Simulation summary

crystal, symmetry, case, theory, remark, result, experiment
FeCoNi(1 0 0) surface, No. 107, thickness t = 6.1 Å, DFT-PBEsol, -, electronic DOS in a window of about ±0.2 eV centered on the Fermi energy 1.010 states/eV per atom; spin polarization around the Fermi energy -66.31 %; maximum local spin moment 2.810 μB, -
arsenopyrite iron arsenic sulfide, -, -, PET-OMat-S (machine-learned potential), -, formation enthalpy -0.45 eV/atom, -
ordered Ta0.25Nb0.75P, No. 8, -, DFT (LDA), doubtful: it includes the strain energy of another functional's geometry, formation enthalpy -1.11 eV/atom, -
TaMoS2Se2, Cm, "sheet, 2 layers", DFT (LDA), doubtful, work function 5.95 eV, -
Ge2SiN4, No. 74, -, DFT-PBEsol, -, lattice parameter along the a axis 5.705 Å; lattice constant b 5.731 Å; unit-cell edge length c 8.092 Å, -
SiC (silicon carbide), No. 156, "(11-20) facet, thickness t = 7.7 Å", optB88-vdW, doubtful: it includes the strain energy of another functional's geometry, specific surface energy 2.93 J/m2, "SiC (hexagonal, P63mc): mean surface energy 3 J/m²"
MgZn5S3Te3, No. 157, -, vdW-DF-C09, -, V/N 24.1 Å³ per atom, -
MgZn2O3, P3m1, "neutral Zn vacancy (site 2 of 2), under +0.75% of biaxial strain in the (0001) plane ({111} on the underlying cubic axes), 24-atom cell, from the pure elements", WC, doubtful: it includes the strain energy of another functional's geometry, formation energy 5.66 eV, -
ordered Hf0.5Ti0.5N(1 1 0) surface, No. 123, thickness t = 8.7 Å, DFT-PBE, -, work function 2.27 eV, -
Zr2CSi(0 1 0) surface, No. 26, thickness t = 5.0 Å, DFT-r2SCAN, -, electronic DOS in a window of about ±0.2 eV centered on the Fermi energy 0.802 states/eV per atom, -
InGaNSb(11-20) surface, No. 160, thickness t = 7.8 Å, DFT-PBEsol, doubtful: the gap is so narrow that the bands may be crossed or inverted, theoretical Eg 0.10 eV, -
GaAl2P3(11-20) surface, No. 156, thickness t = 5.8 Å, DFT-PBEsol, -, specific surface energy 1.02 J/m2, -
Ga2O3 (gallium(III) oxide), -, "(100) slab, thickness of about 12 Å, with substitution of the outermost Ga by In", RPBE, -, VBM depth below vacuum 6.59 eV, -
ordered MgGa0.5Al1.5O4, No. 1, "neutral Mg vacancy (site 2 of 2), 28-atom supercell, referenced to the pure elements", DFT-PBEsol, doubtful: it relaxed to a cell whose proportions differ from the given one's by over 8%, formation energy 8.62 eV, -
Zr3O, No. 182, "Zr-site vanadium, 1 out of 18", DFT-PBEsol, -, lattice parameter along the a axis 5.551 Å; unit-cell edge length c 5.128 Å; average distance from the dopant site to its 2 nearest neighbors 2.095 Å; volume change per atom -1.987 %, -
Cs2CoNiCl6, No. 164, -, DFT-PBE, doubtful, average electron effective mass 6.45 m_0, -
CuZn, No. 123, -, PET-OMat-S (machine-learned potential), -, V/N 13.0 Å³ per atom, CuZn (Pm-3m): volume 12.77 Å³/atom (diffraction)
BeCd2SSe2, No. 44, -, PET-OMat-S (machine-learned potential), -, lowest optical phonon frequency at Γ (imaginary shown as negative) 43.62 cm^-1, -
Al3As2Sb, No. 156, "Sb-site Ge, 1 out of 4", DFT-PBEsol, -, substitutional energy 0.46 eV, -
ordered PbS0.5Se0.5(11-20) surface, No. 166, thickness t = 4.2 Å, DFT-PBE, -, VBM depth below vacuum 4.76 eV, -
orthorhombic platinum silicide(1 0 0) surface, -, thickness t = 8.5 Å, RPBE, -, work function 4.88 eV, PtSi (Pnma): work function 4.97 eV
rhombohedral perovskite LAO, -, "Al-site Cd, 1 out of 8", SCAN, doubtful: it includes the strain energy of another functional's geometry, substitutional energy 9.04 eV, -
ZrMoCN(11-20) surface, No. 156, thickness t = 6.0 Å, DFT (LDA), -, work function 3.92 eV, -
Mo2S3Se, Pm, "sheet, 2 layers", PBE+D3(BJ), doubtful, VBM depth below vacuum 5.33 eV, -
NiCu6, C2/m, -, MS2, -, electronic DOS in a window of about ±0.2 eV centered on the Fermi energy 0.440 states/eV per atom, -
Li2HfO3, C2/c, "(010) surface, 13.4 Å film", rSCAN, doubtful: it includes the strain energy of another functional's geometry, specific surface energy 2.83 J/m2, -
TiSnO4(0 1 0) surface, No. 65, thickness t = 10.1 Å, SCAN, doubtful: it includes the strain energy of another functional's geometry, specific surface energy 1.05 J/m2, -
ReSb4, No. 2, -, DFT-PBEsol, -, lattice parameter along the a axis 6.340 Å; lattice constant b 7.053 Å; unit-cell edge length c 7.099 Å; theoretical density 8.589 g/cm3; ⟨dNN⟩ 2.647 Å; minimum nearest-neighbour distance 2.627 Å, -
cubic cadmium fluoride(1 1 1) surface, -, thickness t = 15.6 Å, DFT-PBEsol, -, electron affinity (EA) 5.21 eV, "CdF2 (fluorite, Fm-3m): electron affinity 4 eV (single crystal, photoemission yield)"
α-diniobium carbide, No. 62, "neutral Nb self-interstitial, C-rich environment, 24 atoms per supercell", DFT-PBEsol, -, formation energy 6.91 eV, -
MoReS4, No. 8, -, PET-OMAD-S (machine-learned potential), doubtful: it includes the strain energy of another functional's geometry, formation enthalpy -0.68 eV/atom, -
Cs2PtH6, No. 225, "Pt-site Fe, 1 out of 4", DFT-PBEsol, -, substitutional energy 3.44 eV, -